Simulation summary

ordered Ca$_{0.5}$Sr$_{0.5}$InCl$_{3}$ (R3) by r2SCAN -> average volume per atom 32.0 Å³ per atom
TiIrSi (Pnma), +1% uniaxial strain along [001], other dimensions held by MGGAC -> calculated E$_{gap}$ 0.00 eV
HfSn4S4Se6 (P3m1), +2% biaxial strain in the (0001) plane by evGW@r²SCAN -> optical absorption threshold at 10 per micron 2.552 eV, reflectance at 589 nm 28.91 %, index of refraction at 589 nm 3.324, extinction coefficient k at 589 nm 0.087, index of refraction at 193 nm 2.560, extinction coefficient k at 193 nm 2.204
CdPb2SnS4 (C2/m) by PET-OMat-S (machine-learned potential) (remark: without LO-TO splitting) -> highest optical phonon frequency at Γ 229 1/cm
TaAl$_{2}$C$_{2}$ (Immm), under an applied pressure of 1.5 GPa by HISS -> calculated E$_{gap}$ 0.00 eV
ordered Ga$_{0.875}$Al$_{0.125}$Se$_{0.625}$S$_{0.375}$ (P3m1), under an applied pressure of 3 GPa by HSE06+D3 -> average volume per atom 21.9 Å³ per atom
CdCo$_{2}$RhSc$_{4}$ (R$\bar{3}$m) by HSE06 (remark: doubtful) -> formation energy per atom -0.62 eV/atom
Re2S3Te5V2 (No. 156), in the Mo2Re2S3Te5 lattice by HSE06 -> N(E) within ~0.4 eV of E$_{F}$ 0.298 states/eV per atom, spin polarisation of the electronic states near the Fermi level 38.32 %
NO$_{2}$ (P$\bar{1}$) by HSE06+D3 -> calculated E$_{gap}$ 4.29 eV
Zn$_{4}$Pd$_{3}$CoSr$_{2}$ (P$\bar{4}$m2) by PET-OMat-S (machine-learned potential) -> formation energy per atom -0.39 eV/atom
NbSrNO$_{2}$ (Ima2) by r2SCAN -> a-axis length 8.001 Å, lattice constant b 5.770 Å, lattice constant c 5.829 Å, crystallographic density D$_{x}$ 5.591 g/cc, average nearest-neighbor distance 2.049 Å, shortest interatomic distance involving Nb 1.845 Å
γ-MoC (P$\bar{6}$m2), -2% strain applied along the [1$\bar{1}$00] axis by HSE06 -> N(E) within ~0.2 eV of E$_{F}$ 0.152 states/eV per atom, Fermi velocity averaged over the Fermi surface 6.330 10⁵ m/s
Cs2ScAgH6 (Fm-3m) by r2SCAN -> effective mass of electrons 1.31 m0
SnPt4S3Se7 (P3m1), -2.25% biaxial strain in the (0001) plane, other dimensions held by rev-vdW-DF2 -> N(E) within ~0.4 eV of E$_{F}$ 0.245 states/eV per atom, energy difference ΔE with respect to the unstrained lattice 15.08 meV per atom, average of the two in-plane principal stresses (tension taken as positive) -5.303 GPa
Cr$_{5}$CsSe$_{8}$ (C2/m) by HSE06 -> magnetic moment per atom 1.07 μB per atom
ordered Ge$_{1.5}$Si$_{1.5}$N$_{4}$ (R3), (0001) plane strained biaxially by +1.5% by DD-r²SCANH -> calculated E$_{gap}$ 4.77 eV
As$_{2}$Se$_{3}$ (P$\bar{3}$m1) by PBEsol+D3(BJ) -> formation energy per atom -0.14 eV/atom; vs experiment: As2Se3 (phase not stated): formation enthalpy = -0.2127 eV/atom
Rh2NiCu2Al5 (Cm) by HSE06 -> formation energy per atom -0.65 eV/atom
MnNi15 (Pm-3m), on the lattice of MnFe15 by r2SCAN (remark: doubtful: a control may not isolate what it is meant to, or may not be quite as described) -> maximum atom-resolved spin moment 3.835 μ_B
InYOS$_{2}$ (P4/nmm) by MACE-MPA-0 (machine-learned potential) -> bulk modulus 73 GPa
C$_{10}$H$_{16}$N$_{2}$O$_{3}$Se$_{4}$ (C2/c) by r²SCAN+D3(BJ) -> average first-shell bond length around the Se site 1.859 Å
Fe2Si (P-3m1), +1.6% uniaxial strain along [0001], other dimensions held by r2SCAN (remark: doubtful) -> calculated E$_{gap}$ 0.00 eV
NbLa$_{3}$O$_{7}$ (Cmcm) by HSE06 -> average volume per atom 14.9 Å³ per atom; vs experiment: volume = 15.01 Å³/atom (diffraction)
TiIr2B4 (Immm), on the lattice of TiCo2B4 by LDA -> N(E) within ~0.2 eV of E$_{F}$ 0.402 states/eV per atom
β-quartz SiO$_{2}$, +0.8% strain applied along the [0001] axis by PBEsol -> effective mass of electrons 0.53 m0; vs experiment: SiO2 (amorphous): electron mass = 0.5 m_e (film, tunnelling effective mass, thermally grown thin oxide, Fowler-Nordheim tunnelling)
ordered Hf$_{0.5}$Zr$_{1.5}$MoSi$_{2}$ (Amm2), (001) plane strained biaxially by +2% by HSE06 -> calculated E$_{gap}$ 0.00 eV
Pb2Zn2SeTe3 (Pmm2) by PET-MAD-S 1.6 (machine-learned potential) -> formation energy per atom -0.39 eV/atom
Cu$_{2}$Pt$_{3}$Fe (P4/mmm) by PBEsol (remark: without LO-TO splitting) -> highest optical phonon frequency at Γ 218 1/cm
Sn$_{2}$InAu$_{6}$ (C2/m), +1.5% [100]/[010] shear strain by PBEsol -> N(E) within ~0.2 eV of E$_{F}$ 0.354 states/eV per atom, energy difference ΔE with respect to the unstrained lattice 0.368 meV per atom, shearing stress 0.387 GPa
ordered ZrTa$_{0.5}$Nb$_{0.5}$Ge (Immm), (001) plane strained biaxially by -2.4% by BEEF-vdW (remark: doubtful: the average over energy may be far from the value at the Fermi level itself, and can even change the other way) -> N(E) within ~0.2 eV of E$_{F}$ 0.454 states/eV per atom
Sb4TeSe3I4 (P3m1) by HSE06+D3 -> crystallographic density D$_{x}$ 5.505 g/cc, average nearest-neighbor distance 2.894 Å, a-axis length 8.287 Å, lattice constant c 6.894 Å, mean distance between the iodine site and the 3 closest atoms 3.167 Å
NiPdCo$_{5}$Fe$_{7}$ (P4mm) by PBEsol -> average volume per atom 11.3 Å³ per atom